hybrid DFT (HSE06) predicts that a thin film exposing the (010) face of PdNb$_{3}$ (t$_{film}$ ≈ 9 Å, surface ∥ parent {110}_cubic, outermost Nb → Cr) (remark: doubtful: the run may have ended in a false, metastable or unconverged electronic or spin state) has a density of states within about 0.2 eV of the Fermi level of 0.625 states/eV per atom, a spin polarisation near the Fermi level of 23.28 % and a largest spin moment on one atom of 3.865 μB.
DFT (r2SCAN) predicts that a neutral missing Au atom (v$_{\mathrm{Au}}$) in tetragonal AgAuHf (I4mm) (periodic cell with 27 atoms) has a density of states within about 0.4 eV of the Fermi level of 0.468 states/eV per atom.
DFT (LDA) gives tetragonal Al$_{3}$Rh$_{4}$Mg (P4/mmm) a density of states within about 0.4 eV of the Fermi level of 0.187 states/eV per atom.
vdW-DF3-opt2 gives Zn replacing As (Zn$_{\mathrm{As}}$) (9-fold site) in hexagonal Pd$_{6}$CaAs$_{4}$ (P-6m2) (substitution level 1/12) a substitution energy of -0.74 eV.
DFT-PBEsol predicts that cubic GaNiPdSc(110) (F-43m) (thickness t = 6.5 Å) has a calculated band gap of 0.00 eV.
DFT (LDA) predicts that a neutral missing As atom (v$_{\mathrm{As}}$) in orthorhombic AlGa$_{3}$P$_{3}$As (Pmm2) (periodic cell with 32 atoms) (remark: doubtful: the moment doesn't fit the electron count, so bands are partly filled on this k-mesh) has a net spin moment of the cell of 0.628 μB and a largest spin moment on one atom of 0.052 μB.
PET-MAD-S 1.6+D3(BJ) (machine-learned potential) predicts that triclinic RuP$_{3}$ (P-1) has a volume of 15.1 Å³ per atom.
DFT (r2SCAN) gives As replacing P (As$_{\mathrm{P}}$) (next to 3 Cu and 6 Mn) in hexagonal Mn$_{3}$Cu$_{9}$La$_{2}$P$_{7}$ (P-6) (substitution level 1/14) (remark: not the ground state) a lattice constant a of 9.645 Å, a lattice constant c of 3.905 Å, a mean distance from the doped site to its 9 nearest neighbours of 2.636 Å and a change in volume per atom of 0.739 %.
DFT (LDA) predicts that Cr substituting for Mo in TiTa2Mo6 (P-31m) (1 in 18) has a density of states within about 0.4 eV of the Fermi level of 0.704 states/eV per atom.
In experiments on SnMn3 (P63/mmc), the ordered moment is 3 μB (for Mn, by neutron diffraction). DFT (r2SCAN) predicts that hexagonal SnMn$_{3}$ (P6$_{3}$/mmc) has a density of states within about 0.2 eV of the Fermi level of 0.911 states/eV per atom, a spin polarisation near the Fermi level of -20.34 % and a largest spin moment on one atom of 2.851 μB.
BEEF-vdW predicts that tetragonal Ag$_{2}$Zr (I4/mmm) has a density of states within about 0.4 eV of the Fermi level of 0.568 states/eV per atom.
PBEsol+SOC predicts that a (001) film of Fe4Co3 (about 10 Å thick ({100} on the underlying cubic axes)) has a magnetic moment of 2.38 μB per atom.
DFT-PBEsol gives hexagonal Al$_{3}$AgLa$_{3}$Ge$_{2}$(10-10) (P-62m) (thickness t = 18.9 Å) a surface energy of 1.05 J/m².
r2SCAN+SOC predicts that Sn replacing In (Sn$_{\mathrm{In}}$) in hexagonal InHf$_{4}$MgC$_{2}$ (P-6m2) (substitution level 1/4) has a density of states within about 0.4 eV of the Fermi level of 0.414 states/eV per atom.
WC predicts that the (100) surface of LaCoSb2 (P4/nmm) (4.3 Å film) (remark: doubtful: it includes the strain energy of another functional's geometry) has a surface energy of 0.89 J/m².
DFT (LDA) predicts that YU3Bi4 (Pm-3m) has a Poisson's ratio (Hill average) of 0.327.
PBEsol+DMFT gives tetragonal GaMoTa$_{2}$ (P4/mmm) a largest lasting moment of a d shell in the paramagnet of 0.042 μB and a largest instantaneous moment of a d shell of 1.661 μB.
DFT-PBEsol predicts that a neutral Si interstitial (Si$_{\mathrm{i}}$) in orthorhombic Cu$_{2}$BaSi (Pmmn) (vs. pure elements, 32 atoms/cell) has a formation energy of 0.99 eV.
r2SCAN+D3(BJ) gives monoclinic TiZrTeSe$_{2}$S (P2/m) a volume of 24.3 Å³ per atom.
r2SCAN+D3(BJ)-ATM predicts that Te replacing Se (Te$_{\mathrm{Se}}$) (site 5 of 5) in monoclinic Pt$_{3}$TiS$_{3}$Se$_{5}$ (Cm) (substitution level 1/10) has a calculated widest gap near the Fermi level of 0.258 eV and a calculated gap between filled and empty levels of 0.258 eV.
DFT-PBEsol gives orthorhombic SnCs$_{2}$BrCl$_{3}$I$_{2}$ (Fmm2) a calculated band gap of 0.94 eV.
DFT (LDA) predicts that rhombohedral Zn$_{3}$Be$_{2}$Se$_{5}$(11-20) (R3m) (thickness t = 7.7 Å) (remark: doubtful: it includes the strain energy of another functional's geometry) has a surface energy of 0.51 J/m².
hybrid DFT (HSE06) predicts that trigonal In$_{2}$Ag$_{2}$MgSr(11-20) (P-3m1) (thickness t = 9.4 Å) (remark: doubtful: it includes the strain energy of another functional's geometry) has a surface energy of 0.73 J/m².
PET-MAD-S 1.6 (machine-learned potential) gives tetragonal BiAgF$_{4}$ (P4/mmm) an elastic constant C44 of 19.47 GPa, a Poisson's ratio (Hill average) of 0.335, a longitudinal speed of sound in a polycrystal of 4.111 km/s, a transverse speed of sound in a polycrystal of 2.046 km/s and an elastic Debye temperature of 276.1 K.